Sr₂RuSnO₆ [C2/m, no. 12] by MACE-MPA-0 (machine-learned potential) -> volume 13.3 Å³ per atom
8H-ZnS [P63mc], started as P63mc (form 1) by PBE (remark: without LO-TO splitting) -> top optical phonon 327 cm⁻¹ [experiment: ZnS (F-43m): highest zone-centre phonon 276.9 cm⁻¹ (inelastic neutron scattering at room temperature)]
alpha-quartz beryllium fluoride [P3₁21, no. 152] by GW (G0W0 from PBE) -> theoretical smallest direct gap 12.95 eV
Ge3Si5 [Pm] by r2SCAN -> theoretical band gap 0.63 eV
wurtzite aluminum arsenide [P6₃mc, no. 186], biaxially strained by -3% in the (101̄0) plane by MS2 (remark: without LO-TO splitting) -> top optical phonon 391 cm⁻¹ [experiment: unstrained AlAs (zinc blende, F-43m): highest zone-centre phonon 363 cm⁻¹ (Raman)]
ordered GaAs₀.₇₅Sb₀.₂₅ [Amm2, no. 38] by PET-OMat-S (machine-learned potential) -> volume 25.4 Å³ per atom
Cu₄InAu₃Sn₄ [P4mm, no. 99], biaxially strained by -0.8% in the (001) plane by PBE -> strain normal to the (001) plane 0.720 %
HfRuN₂ [P6̄m2, no. 187] by r2SCAN -> density of states within about 0.2 eV of the Fermi level 0.588 states/eV per atom